{"formula": "Fe3Co", "sg": "Pmma", "case": "(100) slab, 5.9 Å thick layer", "xc": "DFT (PBEsol)", "average nearest-neighbor distance [Å]": 2.401, "slab thickness between the outermost nuclei [Å]": 3.963, "minimum interatomic distance [Å]": 2.357}
{"formula": "PdAu", "sg": "P4/nmm", "case": "(110) slab, 4.0 Å thick layer", "xc": "SevenNet-l3i5 (machine-learned potential)", "surface energy σ [J/m²]": 1.20}
{"formula": "cubic perovskite barium zirconate", "case": "tantalum-on-zirconium substitution (Ta_Zr), 1 out of 7", "xc": "DFT (LDA)", "energy of substitution [eV]": 1.97}
{"formula": "IGZO", "sg": "R3m", "experimental value": "InGaZnO4 (R-3m): band gap = 3.27 eV (powder, optical gap)", "xc": "AM05", "calculated E_gap [eV]": 1.34}
{"formula": "TiSn2Se6", "sg": "P-3m1", "xc": "PBE+D3(BJ)", "lattice parameter along the a axis [Å]": 3.741, "unit cell dimension c [Å]": 17.82}
{"formula": "AlN", "sg": "Fm-3m", "case": "(001) surface, 10.1 Å film", "experimental value": "bulk AlN (wurtzite, P63mc): band gap = 6.2 eV (298 K)", "xc": "r2SCAN+rVV10", "calculated E_gap [eV]": 3.79}
{"formula": "MnP-type NiSi", "sg": "Pnma", "case": "(001) surface, 11.0 Å film", "xc": "DFT (PBEsol)", "density of states within about 0.2 eV of the Fermi energy [states/eV per atom]": 0.377}
{"formula": "ordered YTa0.5Nb0.5O4", "sg": "C2", "case": "neutral oxygen vacancy (V_O) (site 1 of 4), 24-atom supercell", "xc": "DFT (r2SCAN)", "maximum change in position of a host atom [Å]": 0.100}
{"formula": "Ga2AlAs3", "sg": "P3m1", "case": "(11-20) slab, 4.0 Å thick layer", "xc": "HSE06@PBE", "E_vac − E_CBM [eV]": 3.37}
{"formula": "ThPd2Si2", "sg": "I4/mmm", "case": "(100) slab, 10.4 Å thick layer", "xc": "DFT (LDA)", "calculated E_gap [eV]": 0.00}
{"formula": "Hf3Nb5N8", "sg": "Amm2", "xc": "DFT (r2SCAN)", "density of states within about 0.4 eV of the Fermi energy [states/eV per atom]": 0.289}
{"formula": "BiSbI6", "sg": "R3", "case": "nanosheet, number of layers: 3", "xc": "PBE+D3", "remark": "doubtful", "directional harmonic mean hole mass ⟨1/mh*⟩⁻¹ [m₀]": 5.561}
{"formula": "NbSSe", "sg": "Pm", "case": "neutral selenium on the sulfur site (Se_S) (site 2 of 2), 36-atom supercell", "xc": "GFN1-xTB (tight binding)", "density of states within about 0.4 eV of the Fermi energy [states/eV per atom]": 0.986}
{"formula": "ordered Ge1.5Si1.5N4", "sg": "Pm", "xc": "DFT (r2SCAN)", "calculated largest energy gap near the Fermi level [eV]": 3.451, "calculated energy separation between the highest filled and lowest empty states [eV]": 3.451}
{"formula": "Ca4PAsI2", "sg": "C2/m", "case": "(010) slab, 4.4 Å thick layer", "xc": "HSE06@PBE", "VBM depth below vacuum [eV]": 4.44}
{"formula": "HfAu2", "sg": "I4/mmm", "case": "Nb substituting for Hf, 1 in 9", "xc": "DFT (PBEsol)", "lattice parameter along the a axis [Å]": 3.507, "unit cell dimension c [Å]": 8.668, "⟨dNN⟩ (dopant site, 10-fold coordination) [Å]": 2.885, "ΔV_atom/V_atom [%]": -0.523}
{"formula": "SrSn4", "sg": "Cmcm", "xc": "DFT (r2SCAN)", "remark": "doubtful: it includes the strain energy of another functional's geometry", "E_form [eV atom⁻¹]": -0.29}
{"formula": "Rb2SnO2", "sg": "P212121", "case": "(100) slab, 8.8 Å thick layer", "xc": "DFT (PBE)", "average nearest-neighbor distance [Å]": 2.345, "slab thickness between the outermost nuclei [Å]": 5.987, "minimum interatomic distance [Å]": 2.016}
{"formula": "NiCuAl", "sg": "P3m1", "case": "neutral nickel on the aluminum site (Ni_Al), 27-atom supercell", "xc": "DFT (r2SCAN)", "remark": "doubtful: the average over energy may be far from the value at the Fermi level itself, and can even change the other way", "density of states within about 0.4 eV of the Fermi energy [states/eV per atom]": 0.586}
{"formula": "WSSe", "sg": "R3m", "case": "sheet, 2 layers", "xc": "HSE06@PBE", "remark": "doubtful", "E_vac − E_CBM [eV]": 2.97}
{"formula": "Ni2In3", "sg": "P-3m1", "case": "(0001) surface, 10.5 Å film", "xc": "DFT (PBEsol)", "density of states within about 0.2 eV of the Fermi energy [states/eV per atom]": 0.451}
{"formula": "monoclinic zirconia", "sg": "P21/c", "case": "(001) slab, 5.3 Å thick layer", "experimental value": "bulk ZrO2 (P21/c): band gap = 5.3 eV", "xc": "DFT (PBEsol)", "calculated E_gap [eV]": 3.89}
{"formula": "Mg2ZnO3", "sg": "P2/m", "case": "Au substituting for Zn, 1 in 8", "xc": "r2SCAN+rVV10", "total spin moment ms of the cell [Bohr magnetons]": 1, "maximum local spin moment [Bohr magnetons]": 0.447}
{"formula": "BN", "sg": "P-6m2", "case": "sheet, 2 layers", "experimental value": "BN (cubic, F-43m): electron affinity = -0.3 eV", "xc": "rev-vdW-DF2", "remark": "doubtful", "E_vac − E_CBM [eV]": 1.66}